Formula & Space group & System & measured & Theory & Remark & Volume [Å³/atom] \\
\hline
monoclinic Zn$_4$S$_3$O & Cm & - & - & PBE+D3(BJ) & - & 17.5 \\
trigonal Te & P3$_2$21 & +2.4% uniaxial strain along [0001] & unstrained Te (P3121): volume = 33.94 Å³/atom (diffraction) & DFT (PBE) & - & 35.1 \\
rocksalt SnS & Fm$\bar{3}$m & - & volume = 24.39 Å³/atom (diffraction) & DFT (PBE) & - & 25.0 \\
trigonal ZnTiBi$_2$ & P3m1 & +2.4% biaxial strain in the (0001) plane & - & DFT (PBE) & - & 30.8 \\
rhombohedral In$_2$Ga$_3$P$_5$ & R3m & - & - & PET-OMat-S (machine-learned potential) & - & 23.1 \\
trigonal Sn$_3$N$_4$ & P31c & - & - & DFT (PBEsol) & - & 16.9 \\
monoclinic In$_2$Ga$_2$AsSb$_3$ & Cm & - & - & DFT (PBEsol) & - & 29.9 \\
rhombohedral Na$_2$BiSbO$_6$ & R3 & +0.5% biaxial strain in the (0001) plane & - & SCAN & doubtful: the cell isn't fully relaxed & 13.6 \\
altaite (PbTe) & - & +1% biaxial strain in the (001) plane & unstrained PbTe (Fm-3m): volume = 33.73 Å³/atom (diffraction) & SevenNet-0 (machine-learned potential) & - & 36.1 \\
chalcopyrite CuGaSe2 & I-42d & +1% biaxial strain in the (001) plane & unstrained CuGaSe2 (I-42d): volume = 21.76 Å³/atom (293 K, diffraction) & MACE-MPA-0+D3(BJ) (machine-learned potential) & - & 21.9 \\
AgHgIn6 & P-6m2 & -0.5% biaxial strain in the (0001) plane & - & DFT (PBE) & - & 25.4 \\
L12 HfAl$_3$ & Pm$\bar{3}$m & - & - & DFT (PBE) & - & 17.1 \\
orthorhombic SnSiS$_4$ & Fmm2 & - & - & DFT (PBE) & - & 29.8 \\
orthorhombic MgGeN$_2$ & - & +1% biaxial strain in the (100) plane & - & PET-MAD-S 1.6 (machine-learned potential) & - & 11.9 \\
trigonal Cs$_4$RhPtF$_{12}$ & P$\bar{3}$m1 & - & - & SevenNet-l3i5 (machine-learned potential) & - & 20.1 \\
ZnAl & Cmmm & - & - & PET-OMAD-S (machine-learned potential) & - & 15.9 \\